Calculated properties

[r²SCAN+rVV10] Ca(OH)Cl (space group P63mc): cell volume per atom = 16 Å³ per atom
[r2SCAN] Ni3Al2Si (space group Cmmm, #65): cell volume per atom = 11 Å³ per atom
[r²SCAN+rVV10] half-Heusler ZrPdPb (space group F-43m, #216): cell volume per atom = 22 Å³ per atom
[r2SCAN] BaRu3Si2 (space group P6/mmm, #191): cell volume per atom = 17 Å³ per atom
[r²SCAN+rVV10] Cs2Ru3Rh3P5 (space group I-4m2, #119): cell volume per atom = 20 Å³ per atom
[PBEsol] Au2Bi (space group Fd-3m, #227): cell volume per atom = 21 Å³ per atom; vs observed: volume 20.87 Å³/atom (diffraction)
[PBEsol] Rh5AuGa4 (space group P4/mmm, #123): cell volume per atom = 14 Å³ per atom
[r2SCAN] Rb2CdHfO4 (space group P2/m): cell volume per atom = 16 Å³ per atom
[r2SCAN] Ba5Ta4O15 (space group P-3m1, #164): cell volume per atom = 14 Å³ per atom; vs observed: volume 14.29 Å³/atom (298 K, diffraction)
[r²SCAN+rVV10] Ba3PdO (space group R-3): cell volume per atom = 32 Å³ per atom
[r2SCAN] LiPt3B (space group P-62m): cell volume per atom = 13 Å³ per atom; vs observed: volume 13.63 Å³/atom (diffraction)
[r²SCAN+rVV10] TbAlCl6 (space group R-3, #148): cell volume per atom = 24 Å³ per atom
[r2SCAN] KCaBr3 (potassium calcium bromide) (space group Cmcm, #63): cell volume per atom = 32 Å³ per atom
[r2SCAN] thenardite-type cadmium orthosilicate: cell volume per atom = 13 Å³ per atom
[r²SCAN+rVV10] Hg3S2F2 (space group I213, #199): cell volume per atom = 19 Å³ per atom; vs observed: volume 19.26 Å³/atom (diffraction)
[r2SCAN] LiScO2 (space group I41/amd): cell volume per atom = 10 Å³ per atom
[r2SCAN] Pt3Ga2Al4 (space group P-3m1, #164): cell volume per atom = 17 Å³ per atom
[vdW-DF-cx] Cu2ZrBr6 (space group R-3): cell volume per atom = 27 Å³ per atom
[r2SCAN] CsKMg2F6 (space group P4/mmm, #123): cell volume per atom = 14 Å³ per atom
[r2SCAN] LiCr4Ga8 (space group I4/mmm, #139): cell volume per atom = 16 Å³ per atom
[r²SCAN+rVV10] SrNbO2N (strontium niobium oxynitride) (space group Ima2, #46): cell volume per atom = 13 Å³ per atom
[PBEsol] Li2RuGe (space group F-43m): cell volume per atom = 13 Å³ per atom
[r²SCAN+rVV10] CuAuI2 (space group Cmme, #67): cell volume per atom = 29 Å³ per atom
[r2SCAN] YVO4 (space group I41/amd): cell volume per atom = 13 Å³ per atom; vs observed: volume 13.28 Å³/atom (diffraction)